How well do first-principles methods describe LiSr2Be(B2O5)(BO3) (P21/c)?

Volume. Calculations give 11.45 Å³/atom with r²SCAN. Experiment gives 11.46 Å³/atom (293 K, diffraction).